DFT results

[PBE0@PBE] PbZnSe2, 2D sheet, +4.5% biaxial strain in its plane: calculated band gap = 1.57 eV
[GGA-PBEsol] Ta2Al3C4 [P63/mmc], at 10 GPa: calculated band gap = 0.00 eV
[GGA-PBEsol] CdZn2In2O6 [R3m], +0.8% biaxial strain in the (11-20) plane: calculated band gap = 0.31 eV
[PBE0@PBE] TlPbI2Br [P4/mmm]: calculated band gap = 2.37 eV
[HSEsol] In2S3 [R-3m]: calculated band gap = 1.17 eV [experimental value: In2S3 (beta, tetragonal, I41/amd): band gap = 2.0 eV (single crystal, optical absorption)]
[HSE] TiO2 [P42/nmc], on the lattice of ZrO2: calculated band gap = 3.03 eV [experimental value: unstrained TiO2 (phase not stated): band gap = 3.2 eV]
[HSE] Hg2MgSeTe2 [Imm2]: calculated band gap = 0.74 eV
[WC] NaTlO [P6_3mc]: calculated band gap = 0.89 eV
[r²SCAN] orthorhombic LaTaO4: calculated band gap = 3.86 eV
[r²SCAN] NbO2 [C2/m], +2.4% biaxial strain in the (100) plane, other dimensions held (remark: doubtful: the gap is so narrow that the bands may be crossed or inverted): calculated band gap = 0.08 eV [experimental value: unstrained NbO2 (I41/a): band gap = 0.88 eV]
[HSE06@PBE] In2Sb2S3Te3 [Cm]: calculated band gap = 0.91 eV
[HSE] LiCuCl2 [P4/mmm]: calculated band gap = 2.47 eV